Calculated properties

TaNb2Mo8 (#12), biaxially strained by +2% in the (001) plane
functional: HSE06 hybrid DFT
calculated band gap: 0.00 eV

RuB (#71)
functional: HSE06 hybrid DFT
calculated band gap: 0.00 eV

Te2PtS6 (#12), +1.5% strain along the [010] axis, no transverse cell relaxation
functional: HSE06+D3
calculated band gap: 1.37 eV

Co3Pd5 (Pmm2)
functional: HSE06 hybrid DFT
remark: doubtful: the cell isn't fully relaxed
calculated band gap: 0.00 eV

SrBi2O4 (C2/m), at 1 GPa
functional: HSE06+D3(BJ)
calculated band gap: 3.61 eV

Bi5SbS4Te5 (#156)
functional: M06-2X
calculated band gap: 2.95 eV

BeZnSeTe (I-4m2)
functional: mTASK
calculated band gap: 3.15 eV

Cs2ReF6 (#164)
functional: B3LYP
calculated band gap: 4.29 eV

C5H8Te3 (#15), pressurized to 2 GPa
functional: HISS+SOC
calculated band gap: 1.35 eV

Pd2AlPb3 (Fmm2)
functional: optB88-vdW
calculated band gap: 0.00 eV

FeSi (#221), biaxially strained by +1% in the (111) plane
functional: HSE06 hybrid DFT
calculated band gap: 0.00 eV
experiment: FeSi (cubic): band gap 0.06 eV (approximate, at or below 100 K; gap disappears on warming)

La6FeCoSn2 (#107), uniaxial strain ∥ [100]: -3%
functional: optB88-vdW
calculated band gap: 0.00 eV

GeSe (#194), biaxially strained by +2.4% in the (10-10) plane
functional: HISS
calculated band gap: 0.00 eV
experiment: unstrained GeSe (Pnma): band gap 1.0 eV (single crystal, optical absorption)

Co4NiSi5 (P4/m)
functional: HISS
calculated band gap: 0.00 eV

FeNi5 (P4/mmm), +1% biaxial strain in the (001) plane
functional: HSEsol
calculated band gap: 0.00 eV

C10H4Cl2N2S (#2)
functional: evGW0@PBEsol
calculated band gap: 3.55 eV

CdZn4Se3Te2 (Cm)
functional: HSE06 hybrid DFT
calculated band gap: 1.64 eV

Hf3SSeTe4 (#156)
functional: mTASK
calculated band gap: 0.00 eV

FeNbF6 (#225), ↑↓↑↓ spin stacking of (111) planes
functional: GGA-PBEsol
calculated band gap: 0.00 eV

hexagonal WC (P-6m2), +3% uniaxial strain along [11-20]
functional: LAK
calculated band gap: 0.00 eV
experiment: unstrained WC (P-6m2): band gap 0 eV (a metal, no gap)

Co2Cu5Ni5 (#12), biaxially strained by -0.75% in the (001) plane
functional: HSE06 hybrid DFT
calculated band gap: 0.00 eV

Cu3AuSn6 (#166)
functional: BLYP
calculated band gap: 0.00 eV

K2HgSnSe4 (#121)
functional: HSE06 hybrid DFT
calculated band gap: 2.45 eV
experiment: K2HgSnSe4 (tetragonal): band gap 2.01 eV

Sr2CoB2O6 (#12), biaxially strained by -1.5% in the (001) plane
functional: r2SCAN meta-GGA
calculated band gap: 1.60 eV
experiment: unstrained Sr2CoB2O6 (C2/m): band gap 3.5 eV (powder, UV-vis diffuse reflectance)